C₁₄H₁₄N₄O₆ [#2], +1.5% uniaxial strain parallel to [100] / rVV10 / mean atomic volume: 8.9 Å³/atom [lab value: unstrained C14H14N4O6 (P-1): volume = 9.58 Å³/atom (150 K, diffraction)]
Ag2PbSnO4 [P-6m2] / r²SCAN / mean atomic volume: 16.8 Å³/atom
GaAl₄N₂P₃ [#160], biaxial ε_∥ = +0.8%, (10-10) plane / PET-MAD-S 1.6 (machine-learned potential) / mean atomic volume: 16.4 Å³/atom
CeRu₂BP [#63] / MACE-MPA-0 (machine-learned potential) / mean atomic volume: 15.5 Å³/atom
2H-NbSe₂ / GFN1-xTB (tight binding) (remark: doubtful: a label or description may not fit the structure that was computed) / mean atomic volume: 17.8 Å³/atom [lab value: volume = 21.44 Å³/atom (diffraction)]
BaIrPtO₆ [#149] / MACE-MPA-0 (machine-learned potential) / mean atomic volume: 15.9 Å³/atom
Cs2KTiF6 [Fm-3m], -1.5% biaxial strain in the (111) plane / PET-OMat-S (machine-learned potential) / mean atomic volume: 19.5 Å³/atom [lab value: unstrained Cs2KTiF6 (Fm-3m): volume = 18.93 Å³/atom (diffraction)]
CdInSbS [#160] / MACE-MPA-0 (machine-learned potential) / mean atomic volume: 31.2 Å³/atom
AuHg₂InS₄ [#31] / r²SCAN / mean atomic volume: 25.4 Å³/atom
Ti₃Se₄ [#12], -0.75% uniaxial strain parallel to [001] / PET-OMat-S (machine-learned potential) / mean atomic volume: 19.8 Å³/atom
Mn₂Pd₂Ni₃ [#12] / PBEsol / mean atomic volume: 12.5 Å³/atom
RhNi5Cu4 [P4/mmm] / PET-OMat-S (machine-learned potential) / mean atomic volume: 11.5 Å³/atom
Co6PtPd [Cm] / EAM (force field) / mean atomic volume: 12.1 Å³/atom
Mg5CrNi2O8 [P4/mmm] / PBEsol / mean atomic volume: 9.3 Å³/atom
Ni₂Cu₇Sn₃ [#44] / HSE06 / mean atomic volume: 13.9 Å³/atom
NbNi₂Pt₃Al₂ [#156] / PBEsol / mean atomic volume: 14.2 Å³/atom
Ni₃Te₄ [#12] / PET-OMat-S (machine-learned potential) / mean atomic volume: 20.4 Å³/atom
TiVS₂Se₂ [#187] / rVV10 / mean atomic volume: 20.3 Å³/atom
CoNi₂Ag₃Al₆ [#6] / PBEsol / mean atomic volume: 13.7 Å³/atom
La₄As₂SbBi [#10], -1.2% uniaxial strain parallel to [100] / PET-OMAD-S (machine-learned potential) / mean atomic volume: 31.8 Å³/atom
CoIn8 [P-62m], +1.5% biaxial strain in the (0001) plane / PET-OMat-S (machine-learned potential) / mean atomic volume: 24.8 Å³/atom
MoN [#194], biaxial ε_∥ = -1.5%, (11-20) plane / HSE06 / mean atomic volume: 9.6 Å³/atom [lab value: unstrained MoN (P63mc): volume = 10.01 Å³/atom (diffraction)]
AgHfNbC [#10] / r²SCAN / mean atomic volume: 15.9 Å³/atom
Y₆WO₁₂ [#148] / r²SCAN / mean atomic volume: 13.5 Å³/atom [lab value: volume = 13.45 Å³/atom (diffraction)]
MgNiGa₅ [#123] / r²SCAN / mean atomic volume: 16.2 Å³/atom
Ba₂GaO₃Br [#129] / r²SCAN / mean atomic volume: 18.9 Å³/atom
TiNb₂Mo₃ [#65], biaxial ε_∥ = +1.5%, (010) plane / PET-MAD-S 1.6 (machine-learned potential) / mean atomic volume: 16.8 Å³/atom
SrNiRuGe2 [I-4m2], -1.6% biaxial strain in the (100) plane / PBEsol / mean atomic volume: 17.7 Å³/atom
ordered Ga₀.₅Al₀.₅P₀.₅As₀.₅ [#25] / LDA / mean atomic volume: 21.1 Å³/atom
Ag₃AsS₃Te [#160] / r²SCAN / mean atomic volume: 34.1 Å³/atom
Nb8Cr [I4/mmm] / HSE06 / mean atomic volume: 17.1 Å³/atom
Ba₂Hg₂AsSbF₂ [#99] / r²SCAN / mean atomic volume: 25.0 Å³/atom